First-principles data

- Mg4TeSe3 [R3m]: RPBE average volume per atom 30.2 Å³/atom
- Mg₂EuYNi₈ [R3m]: PBE+U average volume per atom 14.5 Å³/atom
- CO2 [Fd-3m]: PBEsol+D3(BJ) average volume per atom 10.5 Å³/atom [experiment: CO2 (Pa-3): volume 14.82 Å³/atom (150 K, diffraction)]
- Al4TeSe2S [P3m1], -1.5% biaxial strain in the (0001) plane: PBE+D2 average volume per atom 24.6 Å³/atom
- BaPbTi2O6 [Pmm2], -0.8% biaxial strain in the (010) plane: GGA-PBEsol average volume per atom 12.5 Å³/atom
- Li2PdAl [F-43m]: r²SCAN average volume per atom 14.0 Å³/atom [experiment: volume 13.72 Å³/atom (diffraction)]
- NbRu₃O₈ [Cmmm], -3% uniaxial strain along [100]: GGA-PBE average volume per atom 10.9 Å³/atom
- TaSiC2 [Pm], -0.75% uniaxial strain along [001]: CHGNet 0.3.0 (machine-learned potential) average volume per atom 12.2 Å³/atom
- MoCo₂Al [Fm-3m]: PW91 (remark: doubtful) average volume per atom 12.8 Å³/atom
- Rb₂PdAgF₆ [I4/mmm], -2% uniaxial strain along [001]: GGA-PBEsol average volume per atom 16.0 Å³/atom
- BiAlO3 [R3m], -1% biaxial strain in the (0001) plane: PET-MAD-S 1.6 (machine-learned potential) average volume per atom 11.0 Å³/atom
- InYAl₂N₄ [Pm]: PET-OMat-S (machine-learned potential) average volume per atom 13.4 Å³/atom